DFT-PBE gives Cd3HgZn2Se6 (space group P3m1) an enthalpy of formation of -0.56 eV atom⁻¹.
RPBE predicts that Zr2Nb3C2N3 (space group I4mm) has an electronic density of states near the Fermi level (within about 0.2 eV) of 0.375 states/eV per atom.
MACE-MPA-0 (machine-learned potential) predicts that YLuTa2O8 (space group C2) ((001) plane strained biaxially by -1.2%) has an average volume per atom of 12.2 Å³/atom.
DFT-PBEsol gives HInO2 (space group Pmn2_1) (uniaxial [001] strain of +3%, laterally clamped) a me* of 0.22 m₀.
DFT (LDA) predicts that ordered PtGe0.25Si0.75 (space group Pm) (remark: doubtful: it includes the strain energy of another functional's geometry) has an enthalpy of formation of -0.67 eV atom⁻¹.
DFT-PBE gives Ba2RuMnBi4 (space group I-4m2) (+1.5% biaxial strain in the (001) plane) (remark: doubtful) an average volume per atom of 31.6 Å³/atom.
DFT-PBE predicts that Cu2FeGeS4 (space group Fmm2) has a total magnetic moment per atom of 0.00 Bohr magnetons per atom.
PET-OMat-S (machine-learned potential) gives ZrSn2PtSe8 (space group C2/m) an average volume per atom of 26.7 Å³/atom.
DFT-PBEsol predicts that Mg2CdZnO4 (space group P4/mmm) (+2% biaxial strain in the (110) plane) has an average volume per atom of 10.9 Å³/atom.
DFT-PBE predicts that Zr7P4O8 (space group P-1) has a me* of 1.15 m₀.
GW (G₀W₀@PBE) gives B3 aluminium arsenide (+2.4% uniaxial strain parallel to [001]) a calculated Eg (direct) of 2.574 eV. In the lab, unstrained AlAs (cubic, F-43m) shows a smallest direct gap of 2.95 eV.
DFT-PBEsol predicts that lithium metaniobate (LiNbO3) (space group C2/m) (+0.8% uniaxial strain parallel to [010]) has a calculated Eg (direct) of 3.744 eV. Measurements on unstrained LiNbO3 (R3c) find a smallest direct gap of 4.12 eV (optical absorption).
DFT-PBEsol gives KCoO2 (space group Cmme) (+2% biaxial strain in the (110) plane) a total magnetic moment per atom of 0.00 Bohr magnetons per atom.
DFT-PBEsol predicts that CoPd3Si4 (space group Pm) (-1.2% biaxial strain in the (001) plane) has an average volume per atom of 13.5 Å³/atom.
WC gives ZrMoN2 (space group P-6m2) a bulk modulus B of 248 GPa.
DFT-PBE predicts that scandium sesquioxide (Sc2O3) (space group P-3m1) has an average volume per atom of 11.3 Å³/atom. When Sc2O3 (Ia-3) is measured, the volume is 11.92 Å³/atom (diffraction).